DFT results

Au1 Ba1 Mg2 Zn1 (I4mm, tetragonal) | r2SCAN | lattice constant a: 4.561 Å | lattice constant c: 12.27 Å | density: 5.834 g/cm³ | mean distance to the nearest neighbour: 2.932 Å | mean distance from Zn to its 5 nearest neighbours: 2.843 Å
In1 O1 P1 Zn1 (Pmc2_1, orthorhombic) | r2SCAN | lattice constant a: 3.886 Å | lattice constant b: 6.204 Å | lattice constant c: 5.891 Å | density: 5.312 g/cm³ | mean distance to the nearest neighbour: 2.156 Å | mean distance from In to its 2 nearest neighbours: 2.214 Å
orthorhombic PtSi | r2SCAN | lattice constant a: 5.607 Å | lattice constant b: 3.611 Å | lattice constant c: 5.957 Å | density: 12.29 g/cm³ | mean distance to the nearest neighbour: 2.416 Å | mean distance from Pt to its 10 nearest neighbours: 2.679 Å [expt.: a = 5.61, b = 3.6, c = 5.95 Å (powder, X-ray diffraction, on the paper's own axes), density 12.4 g/cm³ (orthorhombic, 298 K)]
Au1 Pd2 W1 (R-3m, rhombohedral) | r2SCAN | lattice constant a: 2.807 Å | lattice constant c: 27.65 Å | density: 15.67 g/cm³ | mean distance to the nearest neighbour: 2.748 Å | mean distance from Au to its 12 nearest neighbours: 2.857 Å
Se4 V1 Zn2 (I-4, tetragonal) | r2SCAN | lattice constant a: 5.575 Å | lattice constant c: 10.93 Å | density: 4.864 g/cm³ | mean distance to the nearest neighbour: 2.383 Å | mean distance from Se to its 3 nearest neighbours: 2.423 Å
Mn2 S1 Se2, two-dimensional (2D) nanosheet, two monolayers stacked with a 180° twist, selenium above selenium | r²SCAN+rVV10 | lattice constant a: 3.561 Å | mean distance to the nearest neighbour: 2.504 Å | height between the outermost atoms: 15.42 Å | spacing of the two layers' centres: 9.521 Å
Hf2 Sn1 (I4/mmm, tetragonal) | r2SCAN | lattice constant a: 3.663 Å | lattice constant c: 9.688 Å | density: 12.15 g/cm³ | mean distance to the nearest neighbour: 3.039 Å | mean distance from Sn to its 14 nearest neighbours: 3.248 Å
Co1 Ni2 Pd1 (R-3m, rhombohedral) | PBEsol | lattice constant a: 2.558 Å | lattice constant c: 24.62 Å | density: 10.10 g/cm³ | mean distance to the nearest neighbour: 2.460 Å | mean distance from Ni to its 12 nearest neighbours: 2.543 Å
Mn2FeIr2CoGa2 (P-4m2) | r2SCAN (remark: doubtful: the cell's symmetry or starting geometry may have kept it from a lower structure) | lattice constant a: 4.276 Å | lattice constant c: 5.797 Å | mean distance to the nearest neighbour: 2.576 Å
Cl1 Er1 H1, two-dimensional (2D) nanosheet, bilayer, 0° twist, Cl atop Cl | rVV10 | lattice constant a: 3.802 Å | height between the outermost atoms: 15.84 Å | spacing of the two layers' centres: 9.650 Å
L12 Pt3Ag | r2SCAN | lattice constant a: 3.971 Å | density: 18.38 g/cm³ | mean distance to the nearest neighbour: 2.808 Å | mean distance from Ag to its 12 nearest neighbours: 2.808 Å [expt.: a = 3.88 Å (γ, L1_2 (AuCu3 type), composition approximate)]
Nb2Fe (I4/mcm) | r2SCAN | lattice constant a: 5.995 Å | lattice constant c: 5.184 Å | density: 8.615 g/cm³ | mean distance to the nearest neighbour: 2.588 Å | mean distance from Fe to its 10 nearest neighbours: 2.589 Å
tetragonal GeP | r2SCAN | lattice constant a: 3.532 Å | lattice constant c: 5.718 Å | density: 4.823 g/cm³ | mean distance to the nearest neighbour: 2.382 Å | mean distance from P to its 5 nearest neighbours: 2.511 Å [expt.: a = 3.544, c = 5.581 Å (powder, X-ray diffraction), density 4.9 g/cm³ (tetragonal high-pressure phase (distorted NaCl), quenched, X-ray density)]
Ca1 Ge1 Ni2 Si1 (P4/nmm, tetragonal) | r2SCAN | lattice constant a: 4.023 Å | lattice constant c: 9.586 Å | density: 5.526 g/cm³ | mean distance to the nearest neighbour: 2.484 Å | mean distance from Ni to its 4 nearest neighbours: 2.351 Å
Ag1 Au1 Ge1 O2 (C2/c, monoclinic) | r2SCAN | lattice constant a: 7.887 Å | lattice constant b: 9.098 Å | lattice constant c: 5.657 Å | density: 8.506 g/cm³ | mean distance to the nearest neighbour: 1.997 Å | β of the conventional cell: 128.0 °
Bi2 Po2 S1, two-dimensional (2D) nanosheet, two monolayers stacked with a 180° twist, polonium above polonium | HSE06+D3 | lattice constant a: 4.282 Å | mean distance to the nearest neighbour: 3.039 Å | height between the outermost atoms: 18.17 Å | spacing of the two layers' centres: 11.05 Å
Cu2 Mo1 Ti3 (P4/mmm, tetragonal) | PBEsol | lattice constant a: 3.142 Å | lattice constant c: 8.795 Å | density: 7.014 g/cm³ | mean distance to the nearest neighbour: 2.639 Å | mean distance from Mo to its 14 nearest neighbours: 2.841 Å
Ag1 Zr4 (I4/mmm, tetragonal) | r2SCAN | lattice constant a: 3.200 Å | lattice constant c: 21.43 Å | density: 7.155 g/cm³ | mean distance to the nearest neighbour: 3.081 Å | mean distance from Zr to its 12 nearest neighbours: 3.161 Å
Al1 Cu2 Fe1 S4 (I-4, tetragonal) | PBEsol | lattice constant a: 5.225 Å | lattice constant c: 10.44 Å | density: 3.941 g/cm³ | mean distance to the nearest neighbour: 2.256 Å | mean distance from Cu to its 4 nearest neighbours: 2.264 Å
Hf2CSe (R3m) | r2SCAN | lattice constant a: 3.415 Å | lattice constant c: 18.80 Å | density: 11.76 g/cm³ | mean distance to the nearest neighbour: 2.409 Å | mean distance from Se to its 6 nearest neighbours: 2.762 Å
A15 Mo3Si (Pm-3n, cubic) | r2SCAN | lattice constant a: 4.885 Å | density: 9.001 g/cm³ | mean distance to the nearest neighbour: 2.515 Å | mean distance from Si to its 12 nearest neighbours: 2.731 Å [expt.: a = 4.89 Å (cubic), density 8.97 g/cm³ (A15, from lattice constants, X-ray)]
As1 Ni2 Se2, two-dimensional (2D) nanosheet | r²SCAN+D3(BJ) | lattice constant a: 3.562 Å | mean distance to the nearest neighbour: 2.373 Å | height between the outermost atoms: 4.845 Å
bct Sn (I4/mmm) | PBEsol | lattice constant a: 3.909 Å | lattice constant c: 3.434 Å | density: 7.512 g/cm³ | mean distance to the nearest neighbour: 3.254 Å | mean distance from Sn to its 10 nearest neighbours: 3.290 Å [expt.: a = 3.182, c = 5.831 Å (diffraction); Sn (white tin (β, body-centred tetragonal), I41/amd): density 7.3 g/cm³]
Co3 Pt1 (Pmmn, orthorhombic) | PBEsol | lattice constant a: 4.093 Å | lattice constant b: 5.125 Å | lattice constant c: 4.444 Å | density: 13.25 g/cm³ | mean distance to the nearest neighbour: 2.490 Å | mean distance from Co to its 12 nearest neighbours: 2.542 Å
Al2 Te3 (I4_1md, tetragonal) | HSE06 | lattice constant a: 7.738 Å | lattice constant c: 11.98 Å | density: 4.043 g/cm³ | mean distance to the nearest neighbour: 2.601 Å | mean distance from Al to its 4 nearest neighbours: 2.640 Å [expt.: Al2 Te3 (disordered-vacancy wurtzite type, P63mc): density 4.54 g/cm³]
SiP, sheet | HSE06+D3 | lattice constant a: 3.499 Å | mean distance to the nearest neighbour: 2.254 Å | height between the outermost atoms: 4.358 Å
Fe1 Hf1 Zn4 (F-43m, cubic) | PBEsol | lattice constant a: 6.905 Å | density: 10.00 g/cm³ | mean distance to the nearest neighbour: 2.573 Å | mean distance from Zn to its 6 nearest neighbours: 2.441 Å
Cd1 Hg1 S1 Te1 (R3m, rhombohedral) | r2SCAN | lattice constant a: 4.412 Å | lattice constant c: 43.34 Å | density: 6.446 g/cm³ | mean distance to the nearest neighbour: 2.630 Å | mean distance from Te to its 4 nearest neighbours: 2.799 Å
As1 Nb1 P1 (Cm, monoclinic) | r2SCAN | lattice constant a: 9.137 Å | lattice constant b: 3.356 Å | lattice constant c: 7.704 Å | density: 6.418 g/cm³ | mean distance to the nearest neighbour: 2.526 Å | β of the conventional cell: 119.4 °
Ni4 Pt1 (I4/m, tetragonal) | r2SCAN | lattice constant a: 5.679 Å | lattice constant c: 3.604 Å | density: 12.28 g/cm³ | mean distance to the nearest neighbour: 2.485 Å | mean distance from Ni to its 12 nearest neighbours: 2.540 Å
Ti2Ni (I4/mmm) | r2SCAN | lattice constant a: 2.992 Å | lattice constant c: 9.680 Å | density: 5.919 g/cm³ | mean distance to the nearest neighbour: 2.605 Å | mean distance from Ni to its 8 nearest neighbours: 2.605 Å
Ag1 Co2 (I4/mmm, tetragonal) | PBEsol | lattice constant a: 2.664 Å | lattice constant c: 10.63 Å | density: 9.938 g/cm³ | mean distance to the nearest neighbour: 2.443 Å | mean distance from Ag to its 12 nearest neighbours: 2.705 Å